Lattice constant a, by material and method

BaZn2Ge2 (I4/mmm): expt.: 4.533 Å (powder, X-ray diffraction) | calculated: GGA-PBEsol 4.498 Å
La3AgSnS7 (P63): expt.: 10.378 Å (hexagonal) | calculated: r²SCAN 10.48 Å; HSE 10.46 Å
LuTiSi (P4/nmm): expt.: 3.974 Å (powder X-ray diffraction) | calculated: GGA-PBE 3.98 Å; r²SCAN 3.971 Å
Rb2LiFeF6 (Fm-3m): expt.: 8.244 Å (elpasolite, metastable high-pressure phase, diffraction) | calculated: r²SCAN 8.176 Å